According to DFT (r2SCAN), hexagonal ZrN (space group No. 194) has a density of states within about 0.2 eV of the Fermi level of 0.264 states/eV per atom.

At the MACE-MPA-0 (machine-learned potential) level, rhombohedral Ir4GeSi3 (space group No. 146) shows a volume of 14 Å³/atom.

According to EAM (force field), tetragonal Fe4CoPt5 (space group No. 123) (-2.25% [100] uniaxial strain) has a volume of 13 Å³/atom.

At the DFT (PBE) level, GaAlNP (space group R3m) shows a volume of 16 Å³/atom.

At the DFT (LDA) level, rock-salt AlSb (space group Fm-3m) shows a density of states within about 0.2 eV of the Fermi level of 0.592 states/eV per atom and a mean Fermi velocity of 8.663 10⁵ m/s.

According to GFN1-xTB (tight binding), rhombohedral GeSi3 (space group No. 160) ((0001) biaxial strain, ε = +1.2%) (remark: without LO-TO splitting) has a highest zone-center phonon of 423 cm-1. Experiment gives Si0.75Ge0.25 (diamond-type random alloy, Fd-3m) a highest zone-centre phonon of 502 cm⁻¹ (film, 300 K, Raman scattering).

According to DFT (PBE), tetragonal LaIrGe3 (space group No. 107) has a volume of 20 Å³/atom.

According to DFT (PBEsol), cubic Sn3C5 (space group No. 215) has a computed band gap of 0.0 eV.

According to DFT (PBE), rhombohedral Cs4HgCdTe2 (space group No. 166) ((0001) biaxial strain, ε = -1%) has an electron effective mass of 0.33 m_e.

At the SevenNet-0 (machine-learned potential) level, tetragonal perovskite BaTiO3 shows an energy relative to the Pm-3m structure of -12.15 meV/atom.

According to DFT (PBEsol), monoclinic Hf2ZrTiO8 (space group No. 6) ((001) biaxial strain, ε = -1.6%) has an electron effective mass of 3.43 m_e.

At the DFT (PBEsol) level, CdO (space group P63/mmc) shows a bulk modulus of 139 GPa. Measurements on CdO (monteponite, Fm-3m) find a bulk modulus of 148 GPa (isothermal).

At the PBE+D3(BJ) level, trigonal HfSSe (space group No. 156) (+3% [0001] uniaxial strain) shows a volume of 23 Å³/atom.

According to PBE+D3(BJ), WMo3Se8 (space group Imm2) (+1.6% biaxial strain in the (010) plane) has a volume of 20 Å³/atom.

At the PET-MAD-S 1.6 (machine-learned potential) level, rhombohedral Sn2Ge2SSe3 (space group No. 166) shows a bulk modulus of 56 GPa.

According to PET-OMAD-S (machine-learned potential), trigonal MgCdSe2 (space group No. 156) has an elastic constant C44 of 11.10 GPa, a Poisson's ratio (Hill average) of 0.377, a longitudinal speed of sound in a polycrystal of 3.780 km/s, a transverse speed of sound in a polycrystal of 1.680 km/s and an elastic Debye temperature of 187.7 K.